According to HSEsol, VW3 (Immm) has an atomic volume of 14.8 A^3/atom.
According to DFT (PBEsol), TiIrRhAl (Imm2) has an atomic volume of 14.0 A^3/atom.
According to DFT (PBEsol), ordered ZrMoSi0.25Ge0.75 (Pm) has an atomic volume of 16.9 A^3/atom.
According to PET-OMAD-S (machine-learned potential), LiAgInGaS4 (C2) has an atomic volume of 21.8 A^3/atom.
At the r²SCAN+D4 level, CaF2 (Fm-3m) shows an atomic volume of 13.3 A^3/atom. In the lab, it shows a volume of 13.58 Å³/atom (diffraction).
According to r2SCAN meta-GGA, Zn6S5Se (C222) has an atomic volume of 20.1 A^3/atom.
According to MACE-MPA-0 (machine-learned potential), HfZrCSb (P-3m1) has an atomic volume of 17.6 A^3/atom.
At the r2SCAN meta-GGA level, Ba3Au4Cu2 (C2/m) shows an atomic volume of 27.2 A^3/atom.
At the r2SCAN meta-GGA level, Hf4Se (I-42d) shows an atomic volume of 21.2 A^3/atom.
According to DFT (PBEsol), Sc4As2PSe (P2/m) has an atomic volume of 19.4 A^3/atom.
At the vdW-DF-C09 level, LiOsF6 (R-3) (remark: doubtful: it relaxed to a cell whose proportions differ from the given one's by over 8%) shows an atomic volume of 12.1 A^3/atom.
According to r2SCAN meta-GGA, La3InGa (Fmmm) has an atomic volume of 30.4 A^3/atom.
At the r²SCAN+SOC level, SrTl3 (Pm-3m) shows an atomic volume of 30.1 A^3/atom.
At the EAM (force field) level, MoNi4 (C2/m) shows an atomic volume of 12.1 A^3/atom. Measurements on MoNi4 (I4/m) find a volume of 11.66 Å³/atom (diffraction).
At the SevenNet-0 (machine-learned potential) level, SrMgO2 (P3_121) shows an atomic volume of 15.8 A^3/atom.
At the PET-MAD-S 1.6 (machine-learned potential) level, RhPt2 (I4_1/amd) shows an atomic volume of 14.8 A^3/atom.
According to SevenNet-0 (machine-learned potential), Bi2CuO4 (I4/mmm) has an atomic volume of 14.0 A^3/atom. Measurements on Bi2CuO4 (P4/ncc) find a volume of 14.96 Å³/atom (30 K, diffraction).
At the r2SCAN meta-GGA level, ordered Mg2RuAl0.75In0.25 (Imm2) shows an atomic volume of 17.9 A^3/atom.
At the DFT (PBEsol) level, ordered Mg0.25Zn0.75S0.5Se0.5 (Pm) shows an atomic volume of 21.6 A^3/atom.
According to HSE06 hybrid DFT, Cs2ZrCl4Br2 (C2/m) has an atomic volume of 35.1 A^3/atom.
At the DFT (PBEsol) level, Li4OBr2 (I4/mmm) shows an atomic volume of 14.7 A^3/atom.
At the DFT (PBEsol) level, NiRh3Al8 (Pm-3m) shows an atomic volume of 16.0 A^3/atom.
At the MACE-MPA-0 (machine-learned potential) level, Hf2TiNbN4 (R3m) shows an atomic volume of 11.0 A^3/atom.
According to rev-vdW-DF2, In3GaTe4 (Cm) has an atomic volume of 34.7 A^3/atom.